1. lithium yttrium rhodium phosphide LiYRhP in F-43m: LDA volume 14.8 Å³ per atom
2. ZnCdMg₂Se₃S in Cm: r²SCAN+D3(BJ) volume 24.6 Å³ per atom
3. hafnium zirconium niobium nitride HfZrNbN₂ in R3m: r²SCAN+SOC calculated band gap 0.00 eV
4. CdZn3Hg2S5Se in Cm, +1.2% biaxial strain in the (001) plane: GGA-PBEsol lowest optical phonon at the zone centre (negative if imaginary) 17.50 cm⁻¹
5. B₂PBi in R3m: r²SCAN (remark: doubtful: the gap is so narrow that the bands may be crossed or inverted) calculated band gap 0.07 eV
6. IrAu₃ intermetallic in Pm-3m: HSE calculated band gap 0.00 eV
7. barium strontium sulfide BaSr₃S₄ in P4/mmm: GGA-PBEsol elastic Debye temperature 308.4 K
8. Hg₃ZnSe₂STe in Pm: r²SCAN energy of formation -0.34 eV per atom
9. potassium lead oxide K₂Pb₂O₃ in I2₁3: MACE-MPA-0 (machine-learned potential) volume 23.0 Å³ per atom [experimental value: volume = 21.31 Å³/atom (diffraction)]
10. YPtAl intermetallic in P-62m: r²SCAN resistivity from phonons at 300 K (in the basal plane) 76.85 μΩ cm, resistivity from phonons at 300 K (along c) 24.75 μΩ cm, electron-phonon coupling constant λ 0.507, electrons' mean free path at 300 K 3.917 nm
11. WCs₂O₂S₂ in C2/c, -1.5% (001) biaxial strain: GGA-PBEsol (remark: without LO-TO splitting) top optical phonon 888 cm⁻¹
12. scandium gallium zirconium nitride ScGa₂Zr₃N₆ in C2/m: HSE volume 11.3 Å³ per atom
13. SrLaAu2Sb2 in P-3m1: revTPSS volume 27.0 Å³ per atom
14. CdZnTe2 in Cm: GGA-PBEsol energy of formation -0.38 eV per atom
15. elpasolite ScKCs₂Cl₆: GGA-PBEsol volume 31.7 Å³ per atom
16. calcium manganese oxide Ca₂MnO₃ in Immm, with the lattice vectors of Ca₂CuO₃: r²SCAN+rVV10 density of states within about 0.2 eV of the Fermi level 0.127 states/eV per atom, spin polarisation near the Fermi level -3.78 %, largest spin moment on one atom 3.073 μB